We ran r2SCAN+D3(BJ) on a sheet of BiGaSnTe in R3m (1 layer) (remark: doubtful) and found that its VBM depth below vacuum is 4.2 eV.
We ran PBEsol on WAlLaO<sub>6</sub>(11-20) in #149 (5.1 Å thick film) and found that its VBM depth below vacuum is 7.4 eV.
When a two-dimensional structure of Sb<sub>6</sub>S<sub>4</sub>Te<sub>5</sub> in #12 (layer count 1) is calculated with r2SCAN, the VBM depth below vacuum is 5.4 eV.
When a two-dimensional structure of ordered GeSe<sub>0.75</sub>Te<sub>0.25</sub> in #11 (layer count 1) is calculated with r2SCAN, the VBM depth below vacuum is 4.6 eV.
When a two-dimensional structure of P<sub>2</sub>WO<sub>8</sub> in #164 (2 layers thick) is calculated with optB86b-vdW, the VBM depth below vacuum is 9.9 eV.
We ran r2SCAN on the (110) surface of MnZn2N3 in Cmc21 (9.4 Å film) (remark: not the ground state) and found that its VBM depth below vacuum is 4.6 eV.
When ordered BaSe<sub>0.5</sub>Te<sub>0.5</sub>(11-20) in #166 (19.0 Å thick film) is calculated with HSEsol, the VBM depth below vacuum is 4.4 eV.
When a two-dimensional structure of NbSeSI<sub>2</sub> in #2 (2 layers thick) is calculated with rVV10, the VBM depth below vacuum is 5.3 eV.
When a sheet of InGa2Te2Se in Cm (2 layers) is calculated with rev-vdW-DF2, the VBM depth below vacuum is 5.1 eV.
We ran SCAN on the (11-20) surface of InGaAlAs3 in P3m1 (4.1 Å film) and found that its VBM depth below vacuum is 5.5 eV.
We ran PBEsol on the (11-20) surface of LiBaBi in P63/mmc (9.9 Å film) and found that its VBM depth below vacuum is 3.1 eV.
When ilmenite-type MgGeO<sub>3</sub>(10-11) (16.4 Å thick film) is calculated with HSE06, the VBM depth below vacuum is 7.0 eV.
When a two-dimensional structure of ordered GaSe<sub>0.5</sub>S<sub>0.5</sub> in #160 (3 layers thick) is calculated with rev-vdW-DF2 (remark: doubtful), the VBM depth below vacuum is 5.3 eV.
When YSO(110) in #64 (10.2 Å thick film) is calculated with SCAN+rVV10, the VBM depth below vacuum is 4.4 eV.
We ran LDA on rutile TiO<sub>2</sub>(110) (13.0 Å thick film) and found that its VBM depth below vacuum is 7.7 eV. Experiment gives it an ionisation energy of 8.2 eV ((110) face).
We ran HISS on the (110) surface of Al2SSe2 in Imm2 (10.8 Å film) and found that its VBM depth below vacuum is 7.4 eV.
When AcOBr(100) in #129 (10.7 Å thick film) is calculated with PBEsol, the VBM depth below vacuum is 5.3 eV.
We ran LDA on NbZnF<sub>6</sub>(11-20) in #148 (10.5 Å thick film) and found that its VBM depth below vacuum is 4.4 eV.
We ran r2SCAN+SOC on the (100) surface of AgNbSe3 in Cmcm (3.5 Å film) and found that its VBM depth below vacuum is 6.0 eV.
When the (010) surface of BaMgO2 in Pnma (5.2 Å film) is calculated with PBEsol, the VBM depth below vacuum is 3.8 eV.
We ran r2SCAN on perovskite SnCdO<sub>3</sub>(100) (11.2 Å thick film) and found that its VBM depth below vacuum is 6.7 eV.
We ran r2SCAN on Sb at the Se position (site 1 of 6) in a sheet of ordered W<sub>0.2</sub>Mo<sub>0.8</sub>S<sub>0.8</sub>Se<sub>1.2</sub> (substituted fraction x = 1/12) (remark: doubtful) and found that its VBM depth below vacuum is 5.8 eV.
When BiHgCsF<sub>6</sub>(11-20) in #149 (6.2 Å thick film) is calculated with r2SCAN, the VBM depth below vacuum is 7.5 eV.
We ran LDA on ordered HgSe<sub>0.5</sub>Te<sub>0.5</sub>(100) in #31 (9.0 Å thick film) and found that its VBM depth below vacuum is 5.3 eV.